DFT results

* trigonal Ni2Ga2Ge (space group P-3m1, trigonal): HSE06 theoretical band gap 0.0 eV
* rhombohedral ordered In0.75Ga0.25P0.25Sb0.75 (space group R3m, rhombohedral), P = 2 GPa: r2SCAN atomic volume 30 Å3/atom
* trigonal In2AlN3 (space group P3m1, trigonal), (0001)-plane biaxial strain: -3%: HSE06 theoretical band gap 1.3 eV
* tetragonal Hf2ZrInC (space group P4/mmm, tetragonal): r2SCAN ρλ figure of merit for c-axis transport 16.45 10⁻¹⁶ Ω m²
* cubic YZrLi2 (space group Fm-3m, cubic): PBEsol elastic Debye temperature θD 285.4 K
* trigonal Hf3PtZn2 (space group P-3m1, trigonal): r2SCAN+D3(BJ)-ATM density of states N(E) averaged over approximately EF ± 0.2 eV 0.818 states/eV per atom
* trigonal ordered Ga0.5Al0.5As0.5Sb0.5 (space group P3m1, trigonal): PBEsol wavenumber of the lowest-lying optical phonon at the Brillouin zone centre (negative if imaginary) 37.61 cm^-1, directionally averaged lattice thermal conductivity κL at 300 K 15.74 W/(m·K), lattice thermal conductivity perpendicular to the c axis at 300 K 18.29 W/(m·K), c-axis lattice thermal conductivity at 300 K 10.63 W/(m·K), directionally averaged lattice thermal conductivity at 300 K without isotope scattering 15.97 W/(m·K)
* Pt2Al3 (space group P-3m1): r2SCAN basal-plane resistivity due to electron-phonon scattering at 300 K 5.110 μΩ·cm, ρc (phonon-limited, 300 K) 9.370 μΩ·cm, total EPC strength λ 0.173, mean free path of electrons at 300 K 30.62 nm
* tetragonal TaNb2Mn3 (space group P4/mmm, tetragonal): HSE06 density of states N(E) averaged over approximately EF ± 0.2 eV 0.184 states/eV per atom
* tetragonal Ba2V2Se2OF2 (space group I4/mmm, tetragonal), uniaxially strained by +1.5% along [100]: AM05 (remark: not the ground state) magnetic moment per atom 0.3 Bohr magnetons per atom
* CdGa4Bi4Te (space group R3m): HSE06 atomic volume 33 Å3/atom
* MoIr (space group P-6m2): r2SCAN atomic volume 15 Å3/atom; vs experiment: MoIr (Pmma): volume = 14.64 Å³/atom (diffraction)